DFT results

Calculations on zinc-blende aluminum antimonide (+1.6% biaxial strain in the (001) plane, other dimensions held) with DFT-PBE (remark: doubtful: it includes the strain energy of another functional's geometry) yield an energy difference ΔE with respect to the unstrained lattice of -4.267 meV atom⁻¹.

With DFT-r2SCAN, we obtain for CoCuSn$_{2}$ (Pmn2$_{1}$, no. 31) (remark: doubtful: it includes the strain energy of another functional's geometry) an E$_{f}$ of 0.16 eV atom⁻¹.

With DFT-PBE, we obtain for a free-standing 2D crystal of AsGeSe (-1% uniaxial strain in its plane, at right angles to a shortest lattice vector) an a-axis length of 5.149 Å, a b-axis lattice constant of 10.27 Å, a mean nearest-neighbour (NN) spacing of 2.423 Å, a geometric thickness (center to center of the outermost atoms) of 3.426 Å, a shortest bond length from Ge to its first coordination sphere of 2.388 Å and a longest Ge bond length in the first coordination shell of 2.511 Å.

Calculations on C$_{3}$In$_{4}$N (Pm-3m, no. 221) with DFT (LDA) yield a DOS within ~0.2 eV of E$_{F}$ of 0.541 states/eV per atom.

With HSE06@PBE, we obtain for a sheet of MoW3Se8 a conduction band minimum below the vacuum level of 3.35 eV.

Calculations on Al$_{2}$GaInO$_{6}$ (Cm, no. 8) (+2.25% shear strain between [001] and [010]) with PBEsol+D3(BJ) yield a calculated E$_{gap}$ of 2.10 eV.

Calculations on AgMgNiY$_{2}$ (Cmmm, no. 65) with PET-OMat-S (machine-learned potential) yield a Hill shear modulus of 21.22 GPa, a polycrystalline Young's modulus (Hill) of 56.98 GPa, a Poisson's ratio (Hill) of 0.343, a polycrystalline longitudinal sound velocity of 4.035 km s⁻¹, a transverse acoustic velocity v$_{T}$ in polycrystalline form of 1.974 km s⁻¹ and an elastic Debye temperature θ$_{D}$ of 233.9 K.

With rVV10, we obtain for Sn2Pb6Se5Te3 (Pm) a density of 7.307 g/cc, a mean nearest-neighbour (NN) spacing of 3.080 Å, an a-axis length of 9.003 Å, a b-axis lattice constant of 4.481 Å, a cell parameter along the c axis of 12.72 Å and a conventional unit cell angle β of 90.17 °.

Calculations on Mg$_{3}$S$_{4}$Zn (Pm-3m, no. 221) with PBEsol+D3(BJ) yield a cell volume per atom of 16.4 Å^3/atom.

With DFT-PBE, we obtain for Ru2CoNiSi8 (C2/m) (-1% biaxial strain in the (001) plane) a cell volume per atom of 14.0 Å^3/atom.

With DFT-PBE, we obtain for a free-standing 2D crystal of copper(II) chloride (CuCl$_{2}$) (remark: doubtful) a magnetic moment of 0.04 μ_B/atom.

Calculations on HfN$_{2}$Nb (P-6m2, no. 187) with DFT-PBE yield a DOS within ~0.2 eV of E$_{F}$ of 0.356 states/eV per atom and a ⟨v$_{F}$⟩ of 4.453 10⁵ m/s.

Calculations on simple cubic silicon (+2% biaxial strain in the (111) plane) with PET-OMAD-S (machine-learned potential) yield an energy difference ΔE with respect to the unstrained lattice of 3.517 meV atom⁻¹ and an average in-plane normal stress (+ tensile, − compressive) of 1.911 GPa.

With WC, we obtain for a free-standing 2D crystal of Ga$_{2}$In$_{2}$Se$_{3}$Te (+0.75% biaxial strain in its plane) (remark: doubtful) a conduction band minimum below the vacuum level of 4.01 eV.

Calculations on antimony trisulfide (Sb$_{2}$S$_{3}$) (R-3m, no. 166) (-0.75% biaxial strain in the (0001) plane) with DFT (LDA) yield a cell volume per atom of 22.8 Å^3/atom. Experimentally, unstrained Sb2S3 (Pnma) has a volume of 24.33 Å³/atom (225 K, diffraction).

Calculations on diindium pentatelluride (In$_{2}$Te$_{5}$) (I4/m, no. 87) (+0.75% uniaxial strain along [001]) with PBEsol0 (remark: doubtful: the k-points may have missed a band edge, or a crossing of bands) yield a calculated E$_{gap}$ of 1.87 eV.

Calculations on CdMg$_{2}$O$_{4}$Zn (C2/m, no. 12) with SevenNet-l3i5 (machine-learned potential) yield an E$_{f}$ of -1.89 eV atom⁻¹.

With DFT-PBEsol, we obtain for PtRh (P4/mmm, no. 123) (+0.8% biaxial strain in the (110) plane) an ε$_{zz}$ (z normal to the (110) plane) of -0.890 %.

With r2SCAN+D3(BJ), we obtain for Cd$_{2}$O$_{6}$SiTi (Fm-3m, no. 225) a cell volume per atom of 10.1 Å^3/atom.

Calculations on CoGeNiSi (P2$_{1}$, no. 4) (+1% biaxial strain in the (001) plane) with DFT-PBEsol yield an a-axis length of 4.550 Å, a b-axis lattice constant of 4.571 Å, a cell parameter along the c axis of 4.473 Å, a density of 7.796 g/cc, a mean nearest-neighbour (NN) spacing of 2.344 Å and a shortest bond length from Co to its first coordination sphere of 2.307 Å.

With MACE-MPA-0 (machine-learned potential), we obtain for KLuSn2O6 (P4/mmm) a lowest zone-centre optic mode frequency (negative when imaginary) of -143.1 1/cm.

Calculations on AsGa$_{3}$InP$_{3}$ (Cm, no. 8) (-3% biaxial strain in the (001) plane) with DFT-PBEsol yield a m$_{h}$* (harmonic average over directions) of 0.163 m₀, an energy difference ΔE with respect to the unstrained lattice of 18.26 meV atom⁻¹ and an average in-plane normal stress (+ tensile, − compressive) of -4.473 GPa.

Calculations on cubic perovskite barium titanate with DFT-PBE yield a Poisson's ratio (Hill) of 0.234, a polycrystalline longitudinal sound velocity of 7.180 km s⁻¹, a transverse acoustic velocity v$_{T}$ in polycrystalline form of 4.232 km s⁻¹ and an elastic Debye temperature θ$_{D}$ of 592.8 K. In experiments on BaTiO3 (P4mm), the Poisson's ratio is 0.3 (ceramic, poled, 5.55 g/cm3), the longitudinal speed of sound is 5.65 km/s (density 5.5 g/cm3) and the transverse speed of sound is 3160 m/s, or 3.16 km/s (298 K, poled ceramic, constant D).

With DFT-PBE, we obtain for Si$_{7}$Sn (P-43m, no. 215) (+0.5% biaxial strain in the (001) plane) an energy difference ΔE with respect to the unstrained lattice of 0.471 meV atom⁻¹ and an average in-plane normal stress (+ tensile, − compressive) of 0.715 GPa.

Calculations on lithium bismuthide (Li$_{3}$Bi) (Fm-3m, no. 225) (at 2 GPa) with DFT-r2SCAN yield a m$_{h}$* (harmonic average over directions) of 0.238 m₀.

With PBE+D3(BJ), we obtain for TiSSe (P3m1) an E$_{f}$ of -1.27 eV atom⁻¹.

Calculations on KO$_{3}$RbSn$_{2}$ (R-3m, no. 166) (+1.6% biaxial strain in the (0001) plane) with PBE+D3(BJ) yield a cell volume per atom of 23.6 Å^3/atom.

With MACE-MPA-0 (machine-learned potential), we obtain for Cu$_{2}$OSe (P-6m2, no. 187) an E$_{f}$ of -0.18 eV atom⁻¹.

Calculations on cubic perovskite BaO$_{3}$Pa with MACE-MPA-0 (machine-learned potential) yield a Hill shear modulus of 51.60 GPa, a polycrystalline Young's modulus (Hill) of 132.8 GPa, a stiffness matrix element C11 of 193.3 GPa, a stiffness matrix element C12 of 58.76 GPa, a stiffness matrix element C44 of 43.17 GPa and a Poisson's ratio (Hill) of 0.286.

With DFT-PBEsol, we obtain for Ge$_{5}$N$_{8}$Si (Pm, no. 6) (-3% biaxial strain in the (010) plane) an average in-plane normal stress (+ tensile, − compressive) of -13.29 GPa.

With DFT-PBEsol, we obtain for a free-standing 2D crystal of PtS$_{2}$Se$_{2}$Zr (+0.75% biaxial strain in its plane) a CBM effective mass of 0.41 m₀.

Calculations on MoN$_{2}$Zr (P-6m2, no. 187) with DFT-PBEsol yield a compression modulus of 304 GPa.